GGA-PBEsol predicts that thortveitite (Sc2Si2O7) (-3% biaxial strain in the (001) plane) has a lattice parameter along the a axis of 6.292 Å, a cell parameter along the b axis of 8.247 Å, a c lattice constant of 4.828 Å, a crystal density of 3.492 g/cm^3, an average nearest-neighbor distance of 1.705 Å and a shortest Sc–neighbor distance in the first coordination shell of 2.042 Å. As measured, Sc2Si2O7 (C2/m) has a = 6.503, b = 8.498, c = 4.682 Å (structure refinement, on the paper's own axes). As measured, unstrained Sc2Si2O7 (thortveitite, C2/m) has a density of 3.3 g/cm³.

GGA-PBE gives Nb3Sn intermetallic (#221) (remark: doubtful: the k-mesh, or the interpolation on it, may be too coarse) a density of states within about 0.2 eV of the Fermi energy of 1.044 states/eV per atom and an average v_F of 2.953 10⁵ m/s.

RPBE+SOC predicts that a sheet of HfO2 has a VBM depth below vacuum of 7.77 eV.

DFT-LDA predicts that InScO3 (R3m) (remark: doubtful: it includes the strain energy of another functional's geometry) has a ΔH_f of -2.82 eV/atom.